Compound	Space group	Case	expt.	Method	Result
YTa5Ru4	P4/mmm	-	-	PBEsol	ρ_calc 13.85 g/cm^3; N(EF) 0.86 per eV per atom
spinel zinc cobaltite	-	-	-	r2SCAN	ρ_calc 6.27 g/cm^3; signed distance to the hull of all other phases (positive above) -58 meV per atom; cohesive energy 4.68 eV per atom
Ba2ScInO5	Pmc2_1	-	-	r2SCAN	ρ_calc 5.94 g/cm^3; signed distance to the hull of all other phases (positive above) 15 meV per atom; cohesive energy 5.61 eV per atom
Ta6Nb2Hg3C4	P-3m1	-	-	r2SCAN	ρ_calc 13.72 g/cm^3; signed distance to the hull of all other phases (positive above) 46 meV per atom; cohesive energy 6.65 eV per atom; N(EF) 0.46 per eV per atom
RbTlF2	P4/nmm	-	-	r2SCAN+rVV10	ρ_calc 6.95 g/cm^3; signed distance to the hull of all other phases (positive above) 56 meV per atom; cohesive energy 3.59 eV per atom
PbFCl-type calcium fluorobromide	-	-	-	r2SCAN+rVV10	ρ_calc 3.89 g/cm^3; signed distance to the hull of all other phases (positive above) -45 meV per atom; cohesive energy 4.86 eV per atom
Ba2(BH4)P	P6_3mc	-	-	r2SCAN	ρ_calc 3.59 g/cm^3; cohesive energy 3.63 eV per atom
BaAg2Cl4	I422	-	-	r2SCAN	ρ_calc 4.35 g/cm^3; cohesive energy 3.43 eV per atom
SrSi2B2O8	Pnma	-	-	r2SCAN	ρ_calc 3.37 g/cm^3; signed distance to the hull of all other phases (positive above) -14 meV per atom; cohesive energy 6.56 eV per atom
Ga2ZrTeO8	P2	-	-	r2SCAN	ρ_calc 6.26 g/cm^3; signed distance to the hull of all other phases (positive above) 56 meV per atom; cohesive energy 5.17 eV per atom
AcPt2Sn	Pmma	-	-	r2SCAN+rVV10	ρ_calc 13.01 g/cm^3; cohesive energy 5.87 eV per atom; N(EF) 0.414 per eV per atom
Pt5Sn	P6_3/mcm	-	-	r2SCAN	ρ_calc 18.95 g/cm^3; cohesive energy 5.49 eV per atom; N(EF) 0.699 per eV per atom
LiCo(CO3)2	R-3	-	-	r2SCAN	ρ_calc 3.63 g/cm^3; signed distance to the hull of all other phases (positive above) -12 meV per atom; cohesive energy 5.42 eV per atom
antifluorite sodium sulfide	-	-	density = 1.856 g/cm³ (cubic, 287 K), cohesive energy = 204.7 kcal/mol (experimental atomization energy per formula unit)	r2SCAN	ρ_calc 1.88 g/cm^3; signed distance to the hull of all other phases (positive above) -602 meV per atom; cohesive energy 2.98 eV per atom
Cs2CdSiO4	I-4	-	-	r2SCAN	ρ_calc 5.24 g/cm^3; signed distance to the hull of all other phases (positive above) 11 meV per atom; cohesive energy 4.48 eV per atom
CaAl4	Imma	-	CaAl4 (phase not stated): density = 2.33 g/cm³ (X-ray density)	r2SCAN	ρ_calc 2.49 g/cm^3; signed distance to the hull of all other phases (positive above) 62 meV per atom; cohesive energy 3.45 eV per atom; N(EF) 0.28 per eV per atom
Li3Mg2SbTe2	I-4m2	-	-	r2SCAN	ρ_calc 3.49 g/cm^3; signed distance to the hull of all other phases (positive above) 14 meV per atom; cohesive energy 2.87 eV per atom
lime (calcium oxide)	-	-	density = 3.25 g/cm³ (298 K), cohesive energy = 5.47 eV per atom (with the zero-point motion left in, extrapolated to 0 K, from enthalpies of formation and atomisation)	r2SCAN	ρ_calc 3.38 g/cm^3; signed distance to the hull of all other phases (positive above) -965 meV per atom; cohesive energy 5.68 eV per atom
As2Se	Cmcm	-	-	r2SCAN+D4	ρ_calc 4.70 g/cm^3; N(EF) 0.02 per eV per atom
LaLuSeS2	Pnma	-	-	r2SCAN	ρ_calc 6.07 g/cm^3; signed distance to the hull of all other phases (positive above) 7 meV per atom; cohesive energy 5.71 eV per atom
LaAgSi	I4_1md	-	-	r2SCAN	ρ_calc 6.38 g/cm^3; signed distance to the hull of all other phases (positive above) 52 meV per atom; cohesive energy 4.39 eV per atom; N(EF) 0.69 per eV per atom
K3WP3	Pnma	-	-	r2SCAN+rVV10	ρ_calc 3.21 g/cm^3; cohesive energy 3.50 eV per atom
Li2PdO3	C2/m	-	-	r2SCAN+rVV10	ρ_calc 5.24 g/cm^3; signed distance to the hull of all other phases (positive above) -90 meV per atom; cohesive energy 4.19 eV per atom
Ge2SiO6	C2	-	-	r2SCAN	ρ_calc 3.76 g/cm^3; signed distance to the hull of all other phases (positive above) 48 meV per atom; cohesive energy 5.45 eV per atom
SrPb(BO3)2	R-3	-	-	r2SCAN+rVV10	ρ_calc 5.48 g/cm^3; signed distance to the hull of all other phases (positive above) 7 meV per atom; cohesive energy 5.86 eV per atom
Li2HfTeO6	R3	-	-	r2SCAN	ρ_calc 6.52 g/cm^3; signed distance to the hull of all other phases (positive above) -10 meV per atom; cohesive energy 5.21 eV per atom
SrRh4Ge4	I4/m	no spin	-	r2SCAN	ρ_calc 7.89 g/cm^3; cohesive energy 4.90 eV per atom; N(EF) 0.317 per eV per atom
Y2RuIn	P4/mmm	-	-	r2SCAN+rVV10	ρ_calc 7.15 g/cm^3; signed distance to the hull of all other phases (positive above) -35 meV per atom; cohesive energy 5.03 eV per atom; N(EF) 0.40 per eV per atom
PrCo2Ge2	I4/mmm	-	-	r2SCAN	ρ_calc 7.94 g/cm^3; signed distance to the hull of all other phases (positive above) -29 meV per atom; N(EF) 0.56 per eV per atom
DyBe2Si2	I4/mmm	-	-	r2SCAN	ρ_calc 5.37 g/cm^3; signed distance to the hull of all other phases (positive above) 126 meV per atom; N(EF) 0.33 per eV per atom
V2Au6AlC	P2/m	-	-	r2SCAN	ρ_calc 14.38 g/cm^3; signed distance to the hull of all other phases (positive above) 35 meV per atom; cohesive energy 4.37 eV per atom; N(EF) 0.45 per eV per atom
Gd4RuP3	Pm-3m	-	-	r2SCAN	ρ_calc 7.32 g/cm^3; signed distance to the hull of all other phases (positive above) 260 meV per atom; cohesive energy 5.21 eV per atom; N(EF) 0.62 per eV per atom